Crystal	Space group	Case	Theory	Remark	Result	experiment
CuNa2As	No. 63	-	r2SCAN+rVV10	-	bulk modulus B0 36 GPa	-
OsMn	No. 221	-	DFT (r2SCAN)	-	formation enthalpy -0.05 eV per atom	-
Rb2Te2	P-62m	-	diffusion Monte Carlo on cohesion (with LDA's fixed nodes)	-	E_coh (DMC) 2.64 eV per atom	-
Al3GaMn	No. 74	-	DFT (r2SCAN)	-	net magnetization 0.00 μ_B/atom	-
hollandite-type manganese(IV) oxide	-	-	hybrid DFT (HSE06)	-	net magnetization 0.00 μ_B/atom	-
(201)-oriented Ni3Co2Th surface	No. 65	-	DFT (r2SCAN)	-	surface formation energy 2.03 J/m2	-
TaMoO4	Cmmm	-	DFT (r2SCAN)	-	bulk modulus B0 233 GPa	-
CoSr2Si2O7	No. 15	-	PBEsol+DMFT at 600 K	-	magnetic-ion contribution to the states at the poorer edge of that gap 69 %	-
mullite-type Fe4Bi2O9	-	-	r2SCAN+U	-	calculated density 6.35 g/cm^3; ΔE vs. competing phases 0 meV atom⁻¹	density 6.53 g/cm³
(112)-oriented Al3PtNd surface	No. 107	-	r2SCAN+rVV10	-	surface formation energy 1.55 J/m2	-
lithium barium orthophosphate	No. 173	-	DFT (r2SCAN)	-	formation enthalpy -2.93 eV per atom	-
Ruddlesden-Popper Fe2Sr3O7	-	-	DFT (r2SCAN)	the magnetic order is undecided	maximum on-site magnetic moment 3.16 Bohr magnetons; volume magnetization μ0M 0.00 T; abs(P(EF)) 0.00 %; lowest energy among non-FM spin configurations, referenced to FM -1 meV per magnetic atom	ordered moment 3.58 μB (for Fe, give or take 0.11, the in-plane moment of an elliptical helix, smaller along c, at 10 K, by neutron diffraction, on a single crystal)
(150)-oriented ZnTiZrN surface	No. 63	-	DFT (r2SCAN)	-	WF 3.63 eV	-
In3S	No. 166	-	r2SCAN+rVV10	-	net magnetization 0.00 μ_B/atom	-
Y2La2BaO7	No. 36	-	hybrid DFT (HSE06)	-	calculated bandgap 5.75 eV	-
ZnCu2GeTeS3	No. 8	-	r2SCAN+rVV10	the crystal is unstable	energy release (−ΔE) on reactive uptake of O2 7.54 eV per molecule	-
AlFe7	No. 139	-	DFT (r2SCAN)	-	calculated density 7.31 g/cm^3; ΔE vs. competing phases 5 meV atom⁻¹; crystal binding energy relative to isolated atoms 4.63 eV per atom; D(EF) 0.45 per eV per atom	-
VMg2O3	No. 164	start: r²SCAN	spin-polarised G0W0 from r2SCAN (with PBEsol+U's spin-orbit coupling added)	-	Eg (r²SCAN+G₀W₀+SOC) 2.92 eV; CBM exchange splitting Δex (G₀W₀/r²SCAN + SOC) 0.00 eV; energy of the lowest unoccupied d level above the conduction band minimum (G0W0 on r2SCAN, with SOC) 0.98 eV	-
V3Mn2O8	No. 173	double counting: following, bands: pbesol, kelvin: 600	PBEsol+DMFT at 600 K, paramagnetic	-	PM-phase electronic gap within DMFT 0.0 eV; max. long-lived local moment mz (DMFT, PM phase) 4.79 Bohr magnetons; largest equal-time local moment ⟨m_z²⟩^(1/2) from dynamical mean-field theory (DMFT) 4.81 Bohr magnetons	-
MgPd8	I4/mmm	-	DFT (r2SCAN)	-	bulk modulus B0 168 GPa	-
manganese mononitride	No. 216	-	hybrid DFT (HSE06)	-	calculated bandgap 0.00 eV	-
Cd2Hg2MgTe5	No. 119	-	a photovoltaic cell's simulation (drift-diffusion, with HSE06's gap and AMSET on r2SCAN's bands)	-	PV cell efficiency (lamp illumination) 1.25 %; fill factor under lamp illumination 35 %; short-circuit current per unit incident power under lamp illumination 441 mA/W; Voc under lamp light 0.08 V	-
(110)-oriented PtS-type platinous oxide surface	-	-	r2SCAN+rVV10	-	WF 6.23 eV	-
BiCuCa	No. 216	-	derived from the RPA on a second structure type (on r2SCAN's orbitals)	-	absolute RPA energy difference relative to the ZrBeSi-type structure 23 meV atom⁻¹	-